Computed values

Calculations on ThNi3Pt2 (P6/mmm) with r2SCAN yield a volume of 15.6 Å³ per atom. With PBE, we obtain for the lithium chromium chloride LiCrCl4 (P2/c, no. 13) a volume of 21.9 Å³ per atom. With r2SCAN, we obtain for the vanadium osmium carbide V2OsC (P63/mmc, no. 194) a volume of 11.4 Å³ per atom. Calculations on PF5 (P63/mmc, no. 194) with r²SCAN+D3 yield a volume of 12.9 Å³ per atom. With r2SCAN, we obtain for the yttrium iron cobalt boride YFe3CoB4 (P21/m, no. 11) (no spin) a volume of 9.6 Å³ per atom. Calculations on the calcium lanthanum tungsten oxide Ca3La2W2O12 (R-3, no. 148) with PBE yield a volume of 13.6 Å³ per atom. As measured, Bi2O3 (P-421c) has a volume of 16.88 Å³/atom (diffraction). With optB86b-vdW, we obtain for the bismuth oxide Bi2O3 (Cm, no. 8) a volume of 18.2 Å³ per atom. In experiments on Sb2TeSe2 (R3m), the volume is 28.79 Å³/atom (diffraction). With r²SCAN+rVV10, we obtain for Sb2TeSe2 (R3m, no. 160) a volume of 29.0 Å³ per atom. With r²SCAN+U, we obtain for the rubidium chromium fluoride RbCr2F6 (C2, no. 5) a volume of 17.4 Å³ per atom. With r2SCAN, we obtain for Bi6Sn2Cr3Cs3Sb (Pm, no. 6) a volume of 38.1 Å³ per atom. With PBE, we obtain for the barium iodide BaI6 (P4/mcc, no. 124) a volume of 64.8 Å³ per atom. In experiments on ZrGa3 (I4/mmm), the volume is 17.21 Å³/atom (diffraction). With r2SCAN, we obtain for the Zr-Ga compound ZrGa3 (P63/mmc, no. 194) a volume of 17.0 Å³ per atom. As measured, SnNi2Lu (Fm-3m) has a volume of 15.97 Å³/atom (diffraction). With r2SCAN, we obtain for Heusler SnNi2Lu a volume of 16.0 Å³ per atom. Calculations on the Y-Mg-Al compound Y2MgAl3 (R-3m, no. 166) with r2SCAN yield a volume of 21.4 Å³ per atom. With r2SCAN, we obtain for the rubidium barium iodide RbBaI3 (Pnma, no. 62) a volume of 52.2 Å³ per atom. Calculations on the barium copper oxide Ba2CuO3 (Immm, no. 71) with r2SCAN yield a volume of 17.4 Å³ per atom.